Calculated properties

Crystal	Space group	expt.	Method	Remark	Result
MnTiSe4	P2/m	-	r²SCAN	-	density 5.07 g cm⁻³; ΔE vs. competing phases 25 meV atom⁻¹; cohesion energy 3.97 eV per atom; density of states at the Fermi energy 0.27 per eV per atom
TbZnSbO	P4/nmm	-	r²SCAN	4f moments left out	magnetic moment 0.0 μB per atom
Mg5Ag4Bi	P4/mmm	-	r²SCAN	-	elastic shear modulus 17 GPa; E 47 GPa
LaAgOTe	P4/nmm	-	r²SCAN	-	electronic part of the relative permittivity at the r²SCAN level 7.46
MoTeS	P-3m1	-	HSE	-	calculated VBM–CBM gap 0.5 eV
spinel MgSc2S4	-	-	r²SCAN+rVV10	-	heat of formation -2.1 eV per atom
V3B4	Immm	volume 8.52 Å³/atom (diffraction)	r²SCAN	-	atomic volume 8 Å3/atom
Sc5Sb4S	I4/mmm	-	r²SCAN+rVV10	-	magnetic moment 0.0 μB per atom